According to hybrid DFT (HSE06), Cu2MgSiSe2S2 in C2 has a HSE06 BTE lattice thermal conductivity κL in the best-conducting direction at room temperature of 4.49 W m⁻¹ K⁻¹.
At the hybrid DFT (HSE06) level, Ni4MnO5 in R-3m (temperature: 300, grain: 20) (remark: without scattering by spins) shows a HSE06 BTE lattice thermal conductivity κL in the best-conducting direction at room temperature of 20.99 W m⁻¹ K⁻¹, a mean lattice contribution to the thermal conductivity at room temperature with all elements monoisotopic (Boltzmann equation, HSE06) of 20.93 W m⁻¹ K⁻¹, a 300 K lattice thermal conductivity (LTC) along a from the Peierls–Boltzmann equation using HSE06 of 20.29 W m⁻¹ K⁻¹, a lattice contribution to the thermal conductivity along b at room temperature (Boltzmann transport, HSE06 hybrid functional) of 20.29 W m⁻¹ K⁻¹ and a κL,c (300 K, BTE, HSE06) of 20.99 W m⁻¹ K⁻¹.
At the hybrid DFT (HSE06) level, wurtzite-derived magnesium germanium nitride (temperature: 300) shows a HSE06 BTE lattice thermal conductivity κL in the best-conducting direction at room temperature of 71.03 W m⁻¹ K⁻¹, a mean lattice contribution to the thermal conductivity at room temperature with all elements monoisotopic (Boltzmann equation, HSE06) of 74.50 W m⁻¹ K⁻¹, a relative weight of the four-phonon channel in the scattering of phonons that carry heat, from HSE06-based Boltzmann transport at room temperature of 1.8 %, a phonon mean free path at 50% cumulative lattice thermal conductivity at room temperature (BTE, HSE06) of 290.1 nm, a 300 K lattice thermal conductivity (LTC) along a from the Peierls–Boltzmann equation using HSE06 of 65.09 W m⁻¹ K⁻¹ and a lattice contribution to the thermal conductivity along b at room temperature (Boltzmann transport, HSE06 hybrid functional) of 66.31 W m⁻¹ K⁻¹.
At the hybrid DFT (HSE06) level, CuMg5O6 in C2/m (temperature: 300) (remark: without scattering by spins) shows a HSE06 BTE lattice thermal conductivity κL in the best-conducting direction at room temperature of 28.76 W m⁻¹ K⁻¹, a mean lattice contribution to the thermal conductivity at room temperature with all elements monoisotopic (Boltzmann equation, HSE06) of 21.59 W m⁻¹ K⁻¹, a 300 K lattice thermal conductivity (LTC) along a from the Peierls–Boltzmann equation using HSE06 of 21.99 W m⁻¹ K⁻¹, a lattice contribution to the thermal conductivity along b at room temperature (Boltzmann transport, HSE06 hybrid functional) of 28.76 W m⁻¹ K⁻¹ and a κL,c (300 K, BTE, HSE06) of 10.06 W m⁻¹ K⁻¹.
At the hybrid DFT (HSE06) level, PtSnO4 in P2/c shows a HSE06 BTE lattice thermal conductivity κL in the best-conducting direction at room temperature of 50.30 W m⁻¹ K⁻¹.
According to hybrid DFT (HSE06), Nd2PdPtO5 in Pm (temperature: 300) has a HSE06 BTE lattice thermal conductivity κL in the best-conducting direction at room temperature of 8.01 W m⁻¹ K⁻¹, a mean lattice contribution to the thermal conductivity at room temperature with all elements monoisotopic (Boltzmann equation, HSE06) of 6.82 W m⁻¹ K⁻¹, a relative weight of the four-phonon channel in the scattering of phonons that carry heat, from HSE06-based Boltzmann transport at room temperature of 4.8 %, a phonon mean free path at 50% cumulative lattice thermal conductivity at room temperature (BTE, HSE06) of 66.3 nm, a 300 K lattice thermal conductivity (LTC) along a from the Peierls–Boltzmann equation using HSE06 of 5.87 W m⁻¹ K⁻¹ and a lattice contribution to the thermal conductivity along b at room temperature (Boltzmann transport, HSE06 hybrid functional) of 8.01 W m⁻¹ K⁻¹.
At the hybrid DFT (HSE06) level, YTa2NbO6 in Cmcm (temperature: 300) shows a HSE06 BTE lattice thermal conductivity κL in the best-conducting direction at room temperature of 29.51 W m⁻¹ K⁻¹, a mean lattice contribution to the thermal conductivity at room temperature with all elements monoisotopic (Boltzmann equation, HSE06) of 22.81 W m⁻¹ K⁻¹, a relative weight of the four-phonon channel in the scattering of phonons that carry heat, from HSE06-based Boltzmann transport at room temperature of 3.5 %, a phonon mean free path at 50% cumulative lattice thermal conductivity at room temperature (BTE, HSE06) of 77.3 nm, a 300 K lattice thermal conductivity (LTC) along a from the Peierls–Boltzmann equation using HSE06 of 29.28 W m⁻¹ K⁻¹ and a lattice contribution to the thermal conductivity along b at room temperature (Boltzmann transport, HSE06 hybrid functional) of 29.51 W m⁻¹ K⁻¹.
According to hybrid DFT (HSE06), Cs3AlBi2 in C2/m (temperature: 300) has a HSE06 BTE lattice thermal conductivity κL in the best-conducting direction at room temperature of 0.23 W m⁻¹ K⁻¹, a mean lattice contribution to the thermal conductivity at room temperature with all elements monoisotopic (Boltzmann equation, HSE06) of 0.19 W m⁻¹ K⁻¹, a relative weight of the four-phonon channel in the scattering of phonons that carry heat, from HSE06-based Boltzmann transport at room temperature of 16.3 %, a phonon mean free path at 50% cumulative lattice thermal conductivity at room temperature (BTE, HSE06) of 7.6 nm, a 300 K lattice thermal conductivity (LTC) along a from the Peierls–Boltzmann equation using HSE06 of 0.16 W m⁻¹ K⁻¹ and a lattice contribution to the thermal conductivity along b at room temperature (Boltzmann transport, HSE06 hybrid functional) of 0.22 W m⁻¹ K⁻¹.
According to hybrid DFT (HSE06), calcite-type gallium borate in R-3c (temperature: 300) has a HSE06 BTE lattice thermal conductivity κL in the best-conducting direction at room temperature of 15.89 W m⁻¹ K⁻¹, a mean lattice contribution to the thermal conductivity at room temperature with all elements monoisotopic (Boltzmann equation, HSE06) of 15.94 W m⁻¹ K⁻¹, a relative weight of the four-phonon channel in the scattering of phonons that carry heat, from HSE06-based Boltzmann transport at room temperature of 3.0 %, a phonon mean free path at 50% cumulative lattice thermal conductivity at room temperature (BTE, HSE06) of 34.7 nm, a 300 K lattice thermal conductivity (LTC) along a from the Peierls–Boltzmann equation using HSE06 of 15.52 W m⁻¹ K⁻¹ and a lattice contribution to the thermal conductivity along b at room temperature (Boltzmann transport, HSE06 hybrid functional) of 15.52 W m⁻¹ K⁻¹.
According to hybrid DFT (HSE06), Li2BaGa2O2N2 in P4_2/m (temperature: 300) has a HSE06 BTE lattice thermal conductivity κL in the best-conducting direction at room temperature of 8.96 W m⁻¹ K⁻¹, a mean lattice contribution to the thermal conductivity at room temperature with all elements monoisotopic (Boltzmann equation, HSE06) of 5.07 W m⁻¹ K⁻¹, a relative weight of the four-phonon channel in the scattering of phonons that carry heat, from HSE06-based Boltzmann transport at room temperature of 7.0 %, a phonon mean free path at 50% cumulative lattice thermal conductivity at room temperature (BTE, HSE06) of 25.6 nm, a 300 K lattice thermal conductivity (LTC) along a from the Peierls–Boltzmann equation using HSE06 of 3.02 W m⁻¹ K⁻¹ and a lattice contribution to the thermal conductivity along b at room temperature (Boltzmann transport, HSE06 hybrid functional) of 3.02 W m⁻¹ K⁻¹.
At the hybrid DFT (HSE06) level, La10Se9S10 in P-4 (temperature: 300) shows a HSE06 BTE lattice thermal conductivity κL in the best-conducting direction at room temperature of 1.93 W m⁻¹ K⁻¹, a mean lattice contribution to the thermal conductivity at room temperature with all elements monoisotopic (Boltzmann equation, HSE06) of 1.85 W m⁻¹ K⁻¹, a relative weight of the four-phonon channel in the scattering of phonons that carry heat, from HSE06-based Boltzmann transport at room temperature of 3.1 %, a phonon mean free path at 50% cumulative lattice thermal conductivity at room temperature (BTE, HSE06) of 43.8 nm, a 300 K lattice thermal conductivity (LTC) along a from the Peierls–Boltzmann equation using HSE06 of 1.79 W m⁻¹ K⁻¹ and a lattice contribution to the thermal conductivity along b at room temperature (Boltzmann transport, HSE06 hybrid functional) of 1.79 W m⁻¹ K⁻¹.
According to hybrid DFT (HSE06), beta-strontium orthosilicate has a HSE06 BTE lattice thermal conductivity κL in the best-conducting direction at room temperature of 2.06 W m⁻¹ K⁻¹.
According to hybrid DFT (HSE06), CdInPS in Pmn2_1 (temperature: 300) has a HSE06 BTE lattice thermal conductivity κL in the best-conducting direction at room temperature of 18.99 W m⁻¹ K⁻¹, a mean lattice contribution to the thermal conductivity at room temperature with all elements monoisotopic (Boltzmann equation, HSE06) of 17.80 W m⁻¹ K⁻¹, a relative weight of the four-phonon channel in the scattering of phonons that carry heat, from HSE06-based Boltzmann transport at room temperature of 20.3 %, a phonon mean free path at 50% cumulative lattice thermal conductivity at room temperature (BTE, HSE06) of 288.8 nm, a 300 K lattice thermal conductivity (LTC) along a from the Peierls–Boltzmann equation using HSE06 of 18.99 W m⁻¹ K⁻¹ and a lattice contribution to the thermal conductivity along b at room temperature (Boltzmann transport, HSE06 hybrid functional) of 15.00 W m⁻¹ K⁻¹.
According to hybrid DFT (HSE06), Na2PbNiO4 in P2/m (temperature: 300) (remark: without scattering by spins) has a HSE06 BTE lattice thermal conductivity κL in the best-conducting direction at room temperature of 6.95 W m⁻¹ K⁻¹, a mean lattice contribution to the thermal conductivity at room temperature with all elements monoisotopic (Boltzmann equation, HSE06) of 5.33 W m⁻¹ K⁻¹, a 300 K lattice thermal conductivity (LTC) along a from the Peierls–Boltzmann equation using HSE06 of 5.62 W m⁻¹ K⁻¹, a lattice contribution to the thermal conductivity along b at room temperature (Boltzmann transport, HSE06 hybrid functional) of 6.95 W m⁻¹ K⁻¹ and a κL,c (300 K, BTE, HSE06) of 3.71 W m⁻¹ K⁻¹.
At the hybrid DFT (HSE06) level, CsZn2GeP3 in Ama2 (temperature: 300) shows a HSE06 BTE lattice thermal conductivity κL in the best-conducting direction at room temperature of 3.15 W m⁻¹ K⁻¹, a mean lattice contribution to the thermal conductivity at room temperature with all elements monoisotopic (Boltzmann equation, HSE06) of 3.02 W m⁻¹ K⁻¹, a 4ph share of heat-carrying phonon scattering at room temperature in HSE06 of 8 %, a phonon mean free path at 50% cumulative lattice thermal conductivity at room temperature (BTE, HSE06) of 48.9 nm, a 300 K lattice thermal conductivity (LTC) along a from the Peierls–Boltzmann equation using HSE06 of 2.77 W m⁻¹ K⁻¹ and a lattice contribution to the thermal conductivity along b at room temperature (Boltzmann transport, HSE06 hybrid functional) of 3.15 W m⁻¹ K⁻¹.
As measured, SnSe2 (P-3m1) has a thermal conductivity of 6.9 W/(m K) (single crystal, in the basal plane, 300 K, laser flash). At the HSE06+D3 level, CdI2-type tin(IV) selenide (temperature: 300) shows a HSE06 BTE lattice thermal conductivity κL in the best-conducting direction at room temperature of 9.55 W m⁻¹ K⁻¹, a mean lattice contribution to the thermal conductivity at room temperature with all elements monoisotopic (Boltzmann equation, HSE06) of 7.20 W m⁻¹ K⁻¹, a relative weight of the four-phonon channel in the scattering of phonons that carry heat, from HSE06-based Boltzmann transport at room temperature of 4.5 %, a phonon mean free path at 50% cumulative lattice thermal conductivity at room temperature (BTE, HSE06) of 30.0 nm, a 300 K lattice thermal conductivity (LTC) along a from the Peierls–Boltzmann equation using HSE06 of 9.55 W m⁻¹ K⁻¹ and a lattice contribution to the thermal conductivity along b at room temperature (Boltzmann transport, HSE06 hybrid functional) of 9.55 W m⁻¹ K⁻¹.